Simulation summary

When Sr2CrOsO6 [I4/m] is calculated with PBE, the volume is 12.0 Å³/atom.
We ran r2SCAN on rhombohedral CuIO2Sr2 [R-3m] and found that its volume is 23.9 Å³/atom.
We ran r2SCAN on orthorhombic Be2Os3Si4 [Fddd] and found that its volume is 12.0 Å³/atom.
We ran HSE06 on monoclinic BaSeO3 (barium selenite) [P21/m] and found that its volume is 17.7 Å³/atom.
When monoclinic AgBr2 [C2/m] is calculated with HSEsol, the volume is 29.8 Å³/atom.
When Cs2KCo2O5 [Cm] is calculated with r2SCAN+U, the volume is 23.2 Å³/atom.
When YSbSi2Se6 [R3] is calculated with rev-vdW-DF2, the volume is 26.6 Å³/atom.
In the lab, EuMg2 (P63/mmc) shows a volume of 30.59 Å³/atom (diffraction). When C14 Laves phase EuMg2 is calculated with PBE, the volume is 29.1 Å³/atom.
We ran PBEsol on rhombohedral F12Fe3Ga [R-3c] and found that its volume is 12.8 Å³/atom.
We ran PBE on tetragonal PrSi2 (praseodymium disilicide) [I41/amd] and found that its volume is 21.2 Å³/atom.
When orthorhombic AsSY [Pnma] is calculated with r2SCAN, the volume is 20.9 Å³/atom.
We ran PBE on hexagonal RuSbU [P-62m] and found that its volume is 20.9 Å³/atom.
When Y3Os2Si3 [Cmcm] is calculated with r2SCAN, the volume is 19.2 Å³/atom.
In experiments on LaNi9Si4 (I4/mcm), the volume is 12.71 Å³/atom (diffraction). We ran PBEsol on tetragonal LaNi9Si4 [I4/mcm] and found that its volume is 12.2 Å³/atom.
When Ho3Cu4Sn4 [C2/m] is calculated with r2SCAN, the volume is 20.2 Å³/atom.
When monoclinic BiMnO6Te [C2/c] is calculated with r2SCAN+U, the volume is 13.0 Å³/atom.